Au2CdCl6Mn [#146] was studied in HSE03, where its maximum local spin moment equals 4.542 Bohr magnetons.

Within DFT-LDA, AuInLu6 [#200] is found to have a near-Fermi-level density of states (DOS, window half-width ≈ 0.2 eV) of 1.252 states/eV per atom.

A7 Sb (-1% uniaxial strain along [11-20]) was studied in MS2, where its elastic strain energy equals 0.476 meV/atom and its σ (uniaxial, tension positive) equals -0.549 GPa.

Al2Ga4P5Sb [#8] was studied in DFT (PBEsol), where its lattice constant a equals 20.43 Å, its unit-cell edge length b equals 3.931 Å, its cell length c equals 6.808 Å, its density equals 3.924 g cm⁻³, its average nearest-neighbor distance equals 2.374 Å and its ∠(a, c) of the conventional cell equals 109.4 degrees.

Within DFT-LDA, cubic H2Ti (+2.4% uniaxial strain along [111]) is found to have a near-Fermi-level density of states (DOS, window half-width ≈ 0.2 eV) of 0.515 states/eV per atom, an average band velocity magnitude at EF of 1.916 10⁵ m/s, an elastic strain energy of -0.717 meV/atom and a σ (uniaxial, tension positive) of 0.006 GPa.

C2GePb2 [#160] was studied in rev-vdW-DF2, where its near-Fermi-level density of states (DOS, window half-width ≈ 0.2 eV) equals 0.206 states/eV per atom.

Within SevenNet-l3i5 (machine-learned potential), BeCu4O6 [#166] is found to have a ΔHf of -0.8 eV atom⁻¹.

Within revPBE, Co12MoNb3 [#123] (remark: doubtful: it includes the strain energy of another functional's geometry) is found to have a ΔHf of -0.1 eV atom⁻¹.

Within rev-vdW-DF2, WMoO6 [Amm2] is found to have a volume per atom of 13 Å3/atom.

Pb2Ga2Te5 [P-3m1] was studied in rev-vdW-DF2 (remark: doubtful: it relaxed to a cell whose proportions differ from the given one's by over 8%), where its ΔHf equals -0.2 eV atom⁻¹.

BiFeO3 [R3m] was studied in DFT (PBEsol) (remark: doubtful), where its ΔHf equals -1.2 eV atom⁻¹.

Within r²SCAN+rVV10, CSi [#166] (remark: doubtful: it includes the strain energy of another functional's geometry) is found to have a ΔHf of 0.5 eV atom⁻¹. As measured, CSi (F-43m) has a formation enthalpy of -73.1 kJ/mol (give or take 0.033, at 298 K).

Within r²SCAN+rVV10, O6Pb3Se [#63] is found to have a density of 7.090 g cm⁻³, an average nearest-neighbor distance of 1.961 Å, a lattice constant a of 10.51 Å, a unit-cell edge length b of 12.06 Å, a cell length c of 5.884 Å and a ⟨dNN⟩ (Se site, 4-fold coordination) of 1.647 Å.

Within DFT-LDA, LiS6W3 [#164] is found to have a near-Fermi-level density of states (DOS, window half-width ≈ 0.2 eV) of 0.486 states/eV per atom.

Within LAK, Mn2NdSi2 [#139] is found to have a near-Fermi-level density of states (DOS, window half-width ≈ 0.2 eV) of 0.605 states/eV per atom, an electron spin polarization in an energy window around EF of -34.70 % and a maximum local spin moment of 2.698 Bohr magnetons. As measured, it has an ordered moment of 2.83 μB (for Nd, 1.6 K, neutron diffraction).

Within r2SCAN meta-GGA, Al2Cu [P-3m1] is found to have a volume per atom of 14 Å3/atom. Measurements on Al2Cu (I4/mcm) find a volume of 14.96 Å³/atom (diffraction).

Mn5Si3-type Mo5Si3 (-3% uniaxial strain along [0001]) was studied in r2SCAN meta-GGA, where its lattice constant a equals 7.331 Å, its cell length c equals 4.892 Å, its density equals 8.226 g cm⁻³, its average nearest-neighbor distance equals 2.505 Å, its shortest Mo–neighbor distance in the first coordination shell equals 2.446 Å and its maximum distance from Mo to its first-shell neighbors equals 3.088 Å. In experiments on unstrained Mo5Si3 (D8_8, P63/mcm), a = 7.27, c = 4.992 Å. In experiments on unstrained Mo5Si3 (hexagonal, P63/mcm), the density is 8.17 g/cm³ (stabilized by carbon).

A sheet of AsGeSe was studied in HSE06@PBE, where its CBM depth below vacuum equals 3.5 eV.

Within MACE-MPA-0 (machine-learned potential), A15 NiV3 is found to have a volume per atom of 13 Å3/atom.

Within DFT (PBEsol), BiF6K [#132] (at 4 GPa) is found to have a volumetric change of -12.85 %.

Within BLYP, F2OSb2Sr2Ti2 [#139] is found to have a ΔHf of -2.3 eV atom⁻¹.

Within GFN1-xTB (tight binding), C3Si [#115] (+1% biaxial strain in the (001) plane) is found to have a volume per atom of 8 Å3/atom.

Within DFT (PBE), AsIn2Sb [#156] (on the lattice of Ga2AsSb) is found to have an average nearest-neighbor distance of 2.557 Å and a ⟨dNN⟩ (In site, 4-fold coordination) of 2.597 Å.

Mn2SeTe [Cm] (+2% biaxial strain in the (010) plane) was studied in HSEsol, where its maximum local spin moment equals 4.396 Bohr magnetons.